Calculated properties

Within SevenNet-0 (machine-learned potential), HfGaTl2 (space group Fmmm) is found to have a volume of 22.5 Å³/atom. Within GGA-PBEsol, LiAuHg$_{4}$In$_{2}$S$_{8}$ (space group Pm) is found to have a volume of 24.2 Å³/atom. Fe2Co3Ni3B4 (space group Amm2) was studied in MACE-MPA-0 (machine-learned potential), where its volume equals 8.8 Å³/atom. La$_{2}$Ru$_{4}$AlIn$_{3}$B$_{2}$ (space group I4mm) was studied in GGA-PBEsol, where its volume equals 17.8 Å³/atom. Within GGA-PBEsol, Sc4Pt3Ge (space group Pmm2) is found to have a volume of 18.3 Å³/atom. Y8TeSeS6 (space group Immm) was studied in PET-MAD-S 1.6 (machine-learned potential), where its volume equals 22.5 Å³/atom. Within HSE, In4AlAsSb4 (space group Imm2) is found to have a volume of 32.5 Å³/atom. Within PET-OMat-S (machine-learned potential), MgScTa (space group Fmm2) is found to have a volume of 21.0 Å³/atom. Within LAK, C1b MnAuSb is found to have a volume of 23.3 Å³/atom. Experimentally, it has a volume of 21.58 Å³/atom (diffraction). CaTaIr (space group P4/nmm) was studied in GGA-PBEsol, where its volume equals 22.9 Å³/atom. Ti$_{4}$Ru$_{2}$NiPtBi$_{4}$ (space group I$\bar{4}$) was studied in HSE, where its volume equals 19.7 Å³/atom. Nb5Se4 (space group I4/m) was studied in PET-MAD-S 1.6 (machine-learned potential), where its volume equals 18.9 Å³/atom. CaZrNbVO$_{8}$ (space group I$\bar{4}$m2) was studied in r²SCAN, where its volume equals 13.3 Å³/atom. Within r²SCAN, La$_{3}$GaAl$_{4}$O$_{12}$ (space group Cm) is found to have a volume of 13.2 Å³/atom. Within HSE, Ta5Nb3O12 (space group P1) is found to have a volume of 13.6 Å³/atom. Within DFT-LDA, Hf2PtSe4TeS (space group Cm) is found to have a volume of 22.6 Å³/atom. Within EAM (force field), MoPd$_{5}$ (space group P$\bar{6}$2m) is found to have a volume of 15.4 Å³/atom. HfZr$_{2}$TiN$_{4}$ (space group P3m1) was studied in r²SCAN, where its volume equals 11.3 Å³/atom. MoSnSe$_{4}$ (space group Pmmn) was studied in rev-vdW-DF2, where its volume equals 23.6 Å³/atom. SnHgAg2Te4 (space group Fmm2) was studied in GGA-PBEsol, where its volume equals 32.8 Å³/atom. Within r²SCAN, CsRbBi2S4 (space group C2) is found to have a volume of 36.1 Å³/atom. tolovkite (IrSbS) (space group P2$_{1}$3) was studied in MACE-MPA-0+D3(BJ) (machine-learned potential), where its volume equals 18.4 Å³/atom. In experiments on IrSbS (Pca21), the volume is 18.23 Å³/atom (diffraction). Within r²SCAN, Ta2NbWC4 (space group P4mm) is found to have a volume of 10.9 Å³/atom. Within vdW-DF2, SrCaIr$_{2}$In$_{8}$ (space group Pmm2) is found to have a volume of 27.0 Å³/atom.